Simulation summary

Rb2MnI5Br (I4mm, tetragonal) by PBEsol → volume per atom 36 Å³ per atom
magnesium mercury zinc sulfide (MgHg2Zn3S6) (P3m1, trigonal), P = 2 GPa by DD-RSH-CAM → computed minimum direct energy gap 2.423 eV
HfZr2TiO8 (P-42m), +1% biaxial strain in the (100) plane, other dimensions held by GW (G0W0@r²SCAN) → computed band gap 5.3 eV
NiAl4Ga intermetallic (P4/mmm, tetragonal) by LDA → minimum optical phonon frequency ω_min at the Γ point (imaginary modes negative) 148.0 1/cm
barium indium iron fluoride (BaInFeF6) (P3m1, trigonal) by LDA+U → volume per atom 14 Å³ per atom
titanium zinc nitride (Ti3ZnN) (P6_3/mmc, hexagonal) by rMS-RPBEl → volume per atom 14 Å³ per atom
CsK5Bi2 intermetallic (P3m1, trigonal) by HSE03 → computed band gap 0.3 eV
platinum boride (Pt3B) (P6_322, hexagonal) by PET-OMAD-S (machine-learned potential) → single-crystal elastic constant C44 42.90 GPa, VRH Poisson's ratio 0.455, polycrystalline P-wave velocity 3.835 km s⁻¹, S-wave velocity of the polycrystalline material 1.097 km s⁻¹, θD^el 156.6 K
MoSi3C4 (P3m1) by MACE-MPA-0 (machine-learned potential) → volume per atom 11 Å³ per atom
CaMg3C4N8 (R-3m, rhombohedral) by PBEsol → orientationally averaged electronic relative permittivity εr,∞ 3.433, mean phonon thermal conductivity κph at a temperature of 300 K 9.502 W m⁻¹ K⁻¹, lattice thermal conductivity perpendicular to the c axis at 300 K 9.281 W m⁻¹ K⁻¹, c-axis phonon thermal conductivity κph at T = 300 K 9.943 W m⁻¹ K⁻¹, average κL at 300 K (isotopically pure) 9.606 W m⁻¹ K⁻¹, mean long-wavelength refractive index 1.853
CdBiO2I (I4mm) by r2SCAN → minimum optical phonon frequency ω_min at the Γ point (imaginary modes negative) 15.96 1/cm
Ba2AuSb (Fm-3m) by TM → volume per atom 34 Å³ per atom
In5P2As3 (I-4m2, tetragonal) by HSE06 → computed minimum direct energy gap 0.739 eV; vs measured: In5P2As3 (alloy, F-43m): band gap = 0.79 eV (film, 77 K, photoluminescence)
BaMgAl3 intermetallic (I-4m2, tetragonal), +2% [100] uniaxial strain, lateral dimensions fixed by SevenNet-l3i5 (machine-learned potential) (remark: without LO-TO splitting) → highest optical phonon frequency at Γ 266 1/cm
Fr2CuCl5 (P4/mmm) by HSE06 → formation energy from the elements -1.2 eV atom⁻¹
Cu3Au-type Mn3Ge, ε_biax = +2% in the (001) plane by LAK → net magnetic moment μ 2.9 Bohr magnetons per atom; vs measured: unstrained Mn3Ge (D0_22, I4/mmm): saturation moment per atom = 0.23 μB (298 K, composition Mn3.4Ge)
MgCd2InPd6Si2 (R3m) by mBEEF → electronic DOS in a window of about ±0.4 eV centered on the Fermi energy 0.341 states/eV per atom
Ru2RhCo intermetallic (P2/m, monoclinic) by LDA → volume per atom 12 Å³ per atom
sodium scandium telluride (NaScTe2) (P6_3/mmc, hexagonal) by HSE06 → computed band gap 1.4 eV; vs measured: NaScTe2 (R-3m): band gap = 1.2 eV (powder, optical absorption)
LaTaO4 (Cmc21) by HSE06 → computed minimum direct energy gap 5.119 eV
Cs2K3NaH4Br2 (Amm2, orthorhombic) by BEEF-vdW → formation energy from the elements -0.8 eV atom⁻¹
Mo2Ru intermetallic (Fd-3m, cubic) by N12 → volume per atom 15 Å³ per atom
La2SH4 (R-3m) by PBEsol → conduction-band effective mass 0.66 m0
ZnGeN2 (I-42d, tetragonal) by PBEsol → single-crystal elastic constant C13 145.9 GPa, single-crystal elastic constant C33 256.7 GPa, single-crystal elastic constant C44 141.1 GPa, VRH Poisson's ratio 0.272, polycrystalline P-wave velocity 7.149 km s⁻¹, S-wave velocity of the polycrystalline material 4.002 km s⁻¹
silver gallium aluminum sulfide (AgGa4AlS8) (P-42m, tetragonal) by HSE06 (remark: without LO-TO splitting) → highest optical phonon frequency at Γ 445 1/cm
Ba5CaSi2O2 (Imm2) by LDA (remark: doubtful: it includes the strain energy of another functional's geometry) → formation energy referenced to the Imma phases of Ca3SiO and Ba3SiO 35.04 meV atom⁻¹
Sc3Ir2Ag intermetallic (P4/mmm, tetragonal) by PBEsol → GH 54.10 GPa, aggregate Young's modulus Y (VRH) 143.1 GPa, single-crystal elastic constant C11 209.5 GPa, single-crystal elastic constant C12 107.0 GPa, single-crystal elastic constant C13 105.6 GPa, single-crystal elastic constant C33 163.4 GPa
SiSSe (C2/m, monoclinic) by rVV10 (remark: without LO-TO splitting) → highest optical phonon frequency at Γ 539 1/cm
Si5C3Ge2 (I-4m2) by HSE06 (remark: without LO-TO splitting) → highest optical phonon frequency at Γ 748 1/cm
TaNbAu3 intermetallic (Cmcm, orthorhombic) by r2SCAN → formation energy from the elements -0.1 eV atom⁻¹
rhodium zinc boride (Rh2ZnB2) (I4/mmm, tetragonal) by MACE-MPA-0 (machine-learned potential) (remark: doubtful: it relaxed to a cell whose proportions differ from the given one's by over 8%) → minimum optical phonon frequency ω_min at the Γ point (imaginary modes negative) 117.6 1/cm
ScPt2Al intermetallic (P6_3/mmc, hexagonal) by PBEsol (remark: without LO-TO splitting) → highest optical phonon frequency at Γ 331 1/cm